PBEsol gives tetragonal PbTiO3 [#99] (+1.6% isotropic strain within the (110) plane) an a of 3.877 Å, a crystal density of 7.740 g cm⁻³, an average nearest-neighbor distance of 1.991 Å, a shortest O nearest-neighbour distance of 1.753 Å, a longest O bond length in the first coordination shell of 1.980 Å and a (110) out-of-plane strain of -0.798 %. In the lab, unstrained PbTiO3 (macedonite, tetragonal, P4mm) shows a density of 7.82 g/cm³ (natural mineral). In the lab, unstrained PbTiO3 (tetragonal perovskite, P4mm) shows a = 3.904, c = 4.152 Å (300 K).